CsAsF6 in F-43m / HSE06 hybrid DFT / net magnetic moment 0.00 μB/atom
CsTlTe in Pnma / DFT (PBE) / density 5.65 g/cm³ / energy above competing phases -49 meV/atom / cohesive energy 2.43 eV/atom
CaCuSi in No. 44 / r2SCAN meta-GGA / formation energy -0.42 eV/atom
RbHg3Te in No. 187 / r2SCAN meta-GGA / volume 35.6 Å³/atom
Rb8Rh2O9 in No. 2 / r2SCAN meta-GGA / theoretical least direct gap 1.26 eV
CaTm2O4 in No. 227 / DFT (PBE) (remark: 4f levels left out) / theoretical band gap 4.08 eV
NaZnSb in No. 129 / HSE06 hybrid DFT / theoretical band gap 0.06 eV
gamma-TiH in No. 131 / r2SCAN meta-GGA / net magnetic moment 0.00 μB/atom
KNaO in No. 215 / HSE06 hybrid DFT / theoretical band gap 3.31 eV
Cu3MoI3Cl3 in No. 148 / r2SCAN+rVV10 / net magnetic moment 0.00 μB/atom
RbCa2InI6 in No. 11 / r2SCAN+rVV10 / density 4.36 g/cm³ / energy above competing phases 12 meV/atom / cohesive energy 3.22 eV/atom
hexagonal LaPO4 / r2SCAN+rVV10 / formation energy -3.29 eV/atom; vs experiment: LaPO4 (P21/c): formation enthalpy = -1994 kJ/mol (powder, 298 K, oxide melt solution calorimetry)
CsBF4 in No. 141 / r2SCAN+rVV10 / density 3.71 g/cm³ / energy above competing phases -231 meV/atom / cohesive energy 5.07 eV/atom; vs experiment: CsBF4 (barite type, Pnma): density = 3.305 g/cm³
LaMg4Si3 in P4/mmm / r2SCAN meta-GGA / net magnetic moment 0.00 μB/atom
RbB3O5 in No. 19, non-spin-polarized / r2SCAN+rVV10 / theoretical least direct gap 6.37 eV
D019 Fe3Sn in P63/mmc / r2SCAN meta-GGA / formation energy 0.06 eV/atom
Cs2RuRhH6 in No. 164 / r2SCAN meta-GGA / largest atomic moment 0.39 μB / magnetisation 0.00 T / size of the spin polarisation at Fermi level 0.0 % / lead of parallel spins over the best other order -1 meV per magnetic atom
CsBaSF in No. 129 / DD-r2SCANH with spin-orbit coupling / excess of the least direct gap over the band gap by DD-r2SCANH 0.00 eV
NaCo2O4 in No. 12 / r2SCAN+U / theoretical band gap 1.43 eV
Co4Be3Si in No. 139 / r2SCAN meta-GGA / volume 8.9 Å³/atom
Mg4Ni2PtO8 in No. 139 / r2SCAN+U / lead of parallel spins over the best other order -115 meV per magnetic atom
NdPd2O4 in No. 88 / DFT (PBE) / volume 12.9 Å³/atom
CsMo2F7 in P4/mmm / r2SCAN meta-GGA / volume 18.2 Å³/atom
Ni2Be12C3 in I4/mmm, no spin / r2SCAN meta-GGA / shear modulus 173 GPa / Young's modulus 394 GPa
NaWF4 in No. 15 / r2SCAN meta-GGA / density 5.98 g/cm³ / energy above competing phases 133 meV/atom / cohesive energy 4.70 eV/atom
CaReO3 in No. 2 / r2SCAN meta-GGA / net magnetic moment 0.00 μB/atom
Ca2YTaO6 in No. 14 / r2SCAN meta-GGA / shear modulus 83 GPa / Young's modulus 212 GPa
CaZr(BO3)2 in No. 148 / TASK / theoretical excess of the least direct gap over the band gap in TASK 0.00 eV
Sc3SbSe6 in No. 12 / diffusion Monte Carlo on cohesion (with LDA's fixed nodes) / cohesive energy by diffusion Monte Carlo 4.45 eV per atom
Sr2Pt3O8 in No. 166 / DFT (PBE) / density 7.73 g/cm³ / energy above competing phases -63 meV/atom / cohesive energy 4.78 eV/atom
orthorhombic OsB2 in Pmmn / r2SCAN meta-GGA / net magnetic moment 0.00 μB/atom
KCrF6 in No. 148 / r2SCAN+U / density 3.10 g/cm³ / energy above competing phases -51 meV/atom